Crystal  Space group  System  Method  Remark  Mean atomic volume [Å3/atom]  experiment
ordered MgS0.25Se0.75  Pm  -2.4% axial strain in the [001] direction  GGA-PBEsol  -  25.0  -
EuSn3  Pm-3m  -  GGA-PBEsol  not the ground state  25.7  -
InGa2As3  P63mc  -  GFN1-xTB (tight binding)  -  24.6  -
LuAuGe  P63mc  +1% uniaxial strain along [0001]  GGA-PBEsol  -  19.7  unstrained LuAuGe (P63mc): volume 19.68 Å³/atom (diffraction)
ordered Hf0.25Zr0.75O2  P-4m2  -1.6% equibiaxial strain in (001)  SevenNet-0 (machine-learned potential)  -  11.3  -
B8 beryllium sulfide  -  -  GGA-PBEsol  -  12.0  -
Mg2SnSiN4  C2  +2.4% equibiaxial strain in (001)  GGA-PBE  -  12.8  -
WGeSi  Cm  -  GGA-PBE  -  14.6  -
PbSc2TiO6  R32  -  rVV10  -  13.1  -
TaNbO5  P2/m  +0.5% equibiaxial strain in (100)  r²SCAN  -  12.4  -
TaSbO5  P2/m  -2.4% equibiaxial strain in (001)  GGA-PBEsol  -  11.9  -
Ti3GeO8  P3m1  -  optB88-vdW  -  23.9  -
SbSe2  C2/c  -  PET-OMAD-S (machine-learned potential)  -  27.3  -
RuPt  P-6m2  at 6 GPa  GGA-PBEsol  -  13.9  -
MnOF  Pnma  -0.5% equibiaxial strain in (100)  rev-vdW-DF2  -  11.3  -
BiAlO3  R-3c  at 2.5 GPa  GGA-PBEsol  -  10.6  -